First-principles data

HSE06 predicts that ScGaTi2TaSbO12 (Cm) has a calculated minimum direct band gap of 3.94 eV.

HSE06 predicts that NbKO2 (#187) has a calculated minimum direct band gap of 2.31 eV and a calculated band gap including spin-orbit coupling of 1.81 eV.

HSE06 predicts that ZrBiYO4Cl2 (#107) has a calculated minimum direct band gap of 4.67 eV.

HSE06 gives delafossite AlAgO2 (#166) a calculated minimum direct band gap of 4.14 eV and a calculated band gap including spin-orbit coupling of 2.83 eV. As measured, AlAgO2 (R-3m) has a band gap of 3.2 eV (3-layer polytype, powder, diffuse reflectance).